DFT results

Crystal; Symmetry; System; experimental value; Method; Remark; Result
wurtzite BP; P63mc; +1% biaxial strain in the (0001) plane; unstrained BP (adamantine, F-43m): band gap = 2.0 eV (300 K); GW (G0W0 from PBE); -; computed band-gap energy 1.82 eV
Pb₇GeO₈; Cm; -; -; HSE06@PBE; -; computed band-gap energy 1.98 eV
Zn₃S₂Se; P3m1; -; -; PBEsol; -; hole effective mass mh* harmonically averaged over directions 0.352 m_0
ordered Ta₀.₅Nb₀.₅P; Imm2; under uniaxial strain of +1% in the [010] direction; -; PBE; -; "ΔE vs. the undeformed cell 1.236 meV per atom; uniaxial stress (tension positive) 2.426 GPa"
NbAs; I4₁md; -; -; MACE-MPA-0 (machine-learned potential); -; "arithmetic mean of the Voigt and Reuss shear moduli 96.13 GPa; aggregate Young's modulus Y (VRH) 244.1 GPa; elastic modulus C11 323.8 GPa; elastic modulus C12 144.9 GPa; elastic modulus C13 115.6 GPa; elastic modulus C33 225.5 GPa"
Os; P6₃/mmc; -; volume = 13.98 Å³/atom (diffraction); PBEsol; -; volume 13.8 Å^3/atom
PbSrSn2O6; P-6m2; -; -; r2SCAN; -; computed minimum direct band gap 3.124 eV
face-centered cubic Ni; -; -; a = 3.524 Å (fcc); PBEsol; -; "mean nearest-neighbour distance 2.450 Å; a 3.465 Å; mean Ni-site bond distance (CN = 12) 2.450 Å"
ordered In₀.₂₅Ga₀.₇₅N; Cm; +0.5% isotropic strain within the (100) plane; -; PBE; -; conduction-band effective mass 0.10 m_0
NbW₃Se₈; Pmm2; under uniaxial strain of -2% in the [100] direction; -; optB88-vdW; -; density of states within about 0.4 eV of the Fermi energy 0.266 states/eV per atom
NaLiIr₂O₄; P2/m; +1.2% isotropic strain within the (010) plane; -; PBE; doubtful; hole effective mass mh* harmonically averaged over directions 2.459 m_0
full-Heusler Co₂MnSi; -; sheared by +2.25% between the [110] and [001] axes; unstrained Co2MnSi (L21, Fm-3m): ordered moment = 3.6 μB (for Mn); WC; -; "density of states within about 0.2 eV of the Fermi energy 0.302 states/eV per atom; average vF 5.134 10⁵ m/s; spin polarisation near the Fermi level 98.37 %; maximum spin magnetic moment on a single atom 2.841 μB"
Mo₄SSeTe₆; P3m1; +0.8% isotropic strain within the (0001) plane; -; r²SCAN+rVV10; -; volume 24.3 Å^3/atom
Co₂Ni₃Si₁₀; I4/mmm; -0.75% isotropic strain within the (001) plane; -; r2SCAN; -; density of states within about 0.4 eV of the Fermi energy 0.152 states/eV per atom
ordered Cd₀.₂₅Zn₀.₇₅O; P3m1; -1.5% isotropic strain within the (0001) plane; -; PBE; -; volume 13.2 Å^3/atom
Nb₂CAs MAX phase; P6₃/mmc; -2.4% isotropic strain within the (0001) plane; -; r2SCAN; -; strain along the (0001) plane normal 2.340 %
LaB₆; Pm3̄m; +3% isotropic strain within the (001) plane; -; vdW-DF-cx; -; density of states within about 0.2 eV of the Fermi energy 0.139 states/eV per atom
TaO₂; I4₁/amd; in the unit cell of TiO₂; -; r2SCAN; -; "mean nearest-neighbour distance 1.899 Å; mean Ta-site bond distance (CN = 6) 2.016 Å"
ZrZn₂In; P4/mmm; -; -; PBE; without LO-TO splitting; highest Γ-point phonon frequency 212 cm-1
Ru2O3; C2/c; -; -; revPBE; doubtful: it includes the strain energy of another functional's geometry; formation enthalpy -0.59 eV/atom
Ga₂S₂Te; I4₁md; -; -; PBEsol; -; static dielectric constant 9.6
LaYGeI₂; R3m; +3% isotropic strain within the (0001) plane; -; GW (G0W0 from PBE); -; computed minimum direct band gap 1.070 eV
L12 Ni₃Pt; -; -; -; vdW-DF2; -; lowest optical-branch frequency at the BZ center (negative for an imaginary mode) 121.8 cm-1
CoCu3; C2/m; -; -; r2SCAN; doubtful: it includes the strain energy of another functional's geometry; formation enthalpy 0.12 eV/atom